[PET-OMAD-S (machine-learned potential)] CsRbMg₂Sb₂ (space group P4mm, tetragonal): softest optical mode frequency at q = 0 (negative if unstable) = 57.28 cm-1
[HISS+SOC] Pb2CdI6 (space group P-31m), at 6 GPa: calculated min. direct gap = 2.204 eV
[HSE06] TiFeMo (space group Imma): calculated E_gap = 0.0 eV
[HSE06+D3(BJ)] orthorhombic CuGeO₃ (space group Pmma, orthorhombic), -1.5% axial strain along [010] at fixed cross-section (remark: not the ground state): softest optical mode frequency at q = 0 (negative if unstable) = 60.09 cm-1
[PBEsol+D3] MgHgZn3Se5 (space group R3m): calculated E_gap = 0.4 eV
[mBEEF] Ir4P4TeSe3 (space group R3): hole effective mass (harmonic mean over directions) = 0.551 m_0
[PET-OMAD-S+D3(BJ) (machine-learned potential)] BaSrMgAs₂ (space group Cmc2₁, orthorhombic): Hill-averaged shear modulus G_H = 25.48 GPa, E_Hill = 63.28 GPa, Poisson's ratio (Voigt–Reuss–Hill average) = 0.242, longitudinal sound speed in the polycrystalline material = 3.991 km/s, speed of sound (shear waves, polycrystal) = 2.329 km/s, elastic-constant Debye temperature T_D = 252.6 K
[MS-PBEl] Zr₂Zn (space group C2/m, monoclinic): N(E) within ~0.4 eV of E_F = 0.880 states/eV per atom
[HSE06] TiGeN2O (space group Cc): bulk elastic modulus = 101 GPa
[PBEsol] MoAs₂ (space group C2/m, monoclinic), starting from the C2 structure: speed of sound (shear waves, polycrystal) = 3.414 km/s, elastic-constant Debye temperature T_D = 442.1 K
[HSE06] LiCaScF₆ (space group P3, trigonal): calculated E_gap = 8.9 eV
[r2SCAN] KN₃ (space group R3̄m, rhombohedral): cell volume per atom = 20 Å³/atom [measured: KN3 (I4/mcm): volume 16.62 Å³/atom (diffraction)]
[PBEsol] MgMoN2 (space group P63/mmc), +1.6% uniaxial strain along [11-20]: cell volume per atom = 10 Å³/atom [measured: unstrained MgMoN2 (P63/mmc): volume 9.68 Å³/atom (298 K, diffraction)]
[PBEsol] L21 ScCu₂In, +2% equibiaxial strain in (001) (remark: without LO-TO splitting): top zone-centre optical mode = 241 cm-1
[HSEsol] Al₅P₃Se₃ (space group Pmm2, orthorhombic): speed of sound (shear waves, polycrystal) = 3.250 km/s, elastic-constant Debye temperature T_D = 383.9 K
[r2SCAN] Cu₂CdSnS₂Te₂ (space group Fmm2, orthorhombic), pressure: 2 GPa: cell volume per atom = 25 Å³/atom